First-principles data

Within PET-OMat-S (machine-learned potential), the (010) surface plane of Ti<sub>2</sub>VSi<sub>2</sub>Ge (No. 65) (12.8 Å film) is found to have a surface formation energy of 0.95 J m-2. A neutral gallium vacancy (next to 2 N) in Ga<sub>4</sub>NPAs<sub>2</sub> (No. 38) (32-atom cell, from the pure elements) was studied in r²SCAN+D4, where its formation enthalpy equals 2.30 eV. The (010) surface plane of Sn<sub>3</sub>Ge<sub>2</sub>Si (No. 8) (4.3 Å film, hydrogen-capped) was studied in r²SCAN, where its slab thickness between the outermost non-H nuclei equals 2.651 angstrom and its shortest distance between non-H atoms equals 2.386 angstrom. Within HSE12s, the (10-10) surface plane of ScPt<sub>3</sub>Al<sub>2</sub> (No. 194) (11.1 Å film) is found to have a calculated bandgap of 0.00 eV. Within AM05, Ba<sub>6</sub>SnGeO<sub>2</sub> (No. 225) (remark: doubtful: the cell and its end members may not have kept one structure) is found to have a formation energy referenced to the Pm-3m phases of Ba<sub>3</sub>SnO and Ba<sub>3</sub>GeO of 2.514 meV per atom. Sc<sub>3</sub>GaAl<sub>2</sub>N<sub>6</sub> (No. 164) was studied in r²SCAN, where its unit-cell parameter a equals 3.066 angstrom and its lattice constant c equals 14.81 angstrom. CaAg<sub>2</sub>GeSi (No. 107) was studied in GGA-PBEsol, where its density of states within about 0.4 eV of the Fermi energy equals 0.308 states/eV per atom. As measured, ZrO2 (P21/c) has a band gap of 5.3 eV. Within TASK, ZrO<sub>2</sub> (zirconium oxide) (No. 62) is found to have a calculated bandgap of 5.30 eV. The (110) surface plane of BaY<sub>2</sub>Ag<sub>3</sub> (No. 123) (5.2 Å film) was studied in HSE (remark: doubtful: it includes the strain energy of another functional's geometry), where its surface formation energy equals 0.74 J m-2. Within LDA, the (001) surface plane of SnTe<sub>3</sub> (No. 129) (12.9 Å film) is found to have a surface formation energy of 0.23 J m-2. The (11-20) surface plane of Ba<sub>2</sub>AuO<sub>2</sub>I (No. 166) (4.3 Å film) was studied in HSE, where its electron affinity equals 1.12 eV. The (10-10) surface plane of La<sub>3</sub>Pd<sub>2</sub>CuAl<sub>3</sub> (No. 189) (12.5 Å film) was studied in r²SCAN, where its density of states within about 0.2 eV of the Fermi energy equals 0.650 states/eV per atom.